hexagonal Y₃GaN₂ [P6₃/mmc, #194] by LDA → bulk elastic modulus 118 GPa
orthorhombic HfZrO [Pmn2₁, #31] by r2SCAN → bulk elastic modulus 174 GPa
rhombohedral Cu₂Cd₃P₁₀ [R3m, #160] by r2SCAN → bulk elastic modulus 72 GPa
orthorhombic ScCoB₂ [Pnma, #62] by r2SCAN → bulk elastic modulus 202 GPa
orthorhombic HfV₂O₆ [Pbcn, #60] by r2SCAN+U → bulk elastic modulus 228 GPa
monoclinic RbNaTe₅ [Cm, #8] by r2SCAN → bulk elastic modulus 12 GPa
cubic Sc₂RuRh [Fm3̄m, #225] by r2SCAN+rVV10 → bulk elastic modulus 157 GPa
orthorhombic YMoB₄ [Pbam, #55] by r2SCAN → bulk elastic modulus 221 GPa
orthorhombic V₃GaN [Cmcm, #63], spin-paired calculation by r2SCAN → bulk elastic modulus 203 GPa
L21 Ni₂HfGa by r2SCAN+rVV10 → bulk elastic modulus 182 GPa
PdAuO2 [C2/m] by r2SCAN → bulk elastic modulus 125 GPa
hexagonal RaNiO₃ [P6₃/mmc, #194] by r2SCAN+U → bulk elastic modulus 95 GPa
rhombohedral Fe₂Ir₃ [R3̄m, #166] by r2SCAN → bulk elastic modulus 275 GPa
TaIn15As16 [I-43m] by r2SCAN+rVV10 → bulk elastic modulus 61 GPa
hexagonal ScRu₂ [P6₃/mmc, #194] by r2SCAN+rVV10 → bulk elastic modulus 211 GPa
monoclinic titanium pyroarsenate [C2/c, #15] by r2SCAN+rVV10 → bulk elastic modulus 92 GPa
orthorhombic In₂GeSe₄ [I222, #23] by r2SCAN+rVV10 → bulk elastic modulus 21 GPa
monoclinic Na₁₅Ba₁₂AgAs₁₆ [Cm, #8] by r2SCAN+rVV10 → bulk elastic modulus 36 GPa
hexagonal Zr₃AsTe₃ [P6₃/m, #176] by r2SCAN → bulk elastic modulus 50 GPa
monoclinic PbSi₂₉N₄₀ [Pm, #6] by r2SCAN → bulk elastic modulus 246 GPa
cubic lanthanum hexaboride [Pm3̄m, #221] by r2SCAN → bulk elastic modulus 180 GPa; vs measured: bulk modulus = 170 GPa (200 K, from elastic constants)
hexagonal Zr₅Sb₄ [P6₃/mcm, #193] by r2SCAN → bulk elastic modulus 113 GPa
trigonal InSbSi₂Te₆ [P312, #149] by r2SCAN+rVV10 → bulk elastic modulus 25 GPa
LiNpO4 [P21/c] by r2SCAN → bulk elastic modulus 58 GPa
orthorhombic La₂Rh₅B₄ [Fmmm, #69] by r2SCAN → bulk elastic modulus 186 GPa
hexagonal ZrPtAl [P6̄2m, #189] by r2SCAN+rVV10 → bulk elastic modulus 169 GPa
triclinic Gd₃CuO₆ [P1̄, #2] by r2SCAN+rVV10 → bulk elastic modulus 138 GPa
orthorhombic Ti₂NbAl by r2SCAN → bulk elastic modulus 134 GPa
cubic PmAu₅ [F4̄3m, #216] by r2SCAN → bulk elastic modulus 130 GPa
cubic ytterbium dodecaboride [Fm3̄m, #225] by r2SCAN+rVV10 → bulk elastic modulus 217 GPa; vs measured: bulk modulus = 201.5 GPa (single crystal, 0 K, ultrasonic pulse-echo)
GdMoO4F [P21/c] by r2SCAN → bulk elastic modulus 86 GPa
trigonal LaRhTeO₆ [P3̄1c, #163] by r2SCAN → bulk elastic modulus 149 GPa